{"formula": "hambergite (Be2(BO3)(OH))", "experiment": "volume 8.26 Å³/atom (diffraction)", "xc": "r2SCAN0", "volume [Å³ per atom]": 8}
{"formula": "PdIn", "sg": "Pm-3m, No. 221", "xc": "r2SCAN0", "volume [Å³ per atom]": 17}
{"formula": "Sb2O5", "sg": "C2/c", "experiment": "volume 11.37 Å³/atom (diffraction)", "xc": "DFT-r2SCAN", "volume [Å³ per atom]": 12}
{"formula": "BaB6", "sg": "Pm-3m, No. 221", "experiment": "volume 11.11 Å³/atom (diffraction)", "xc": "r2SCAN+D3", "volume [Å³ per atom]": 11}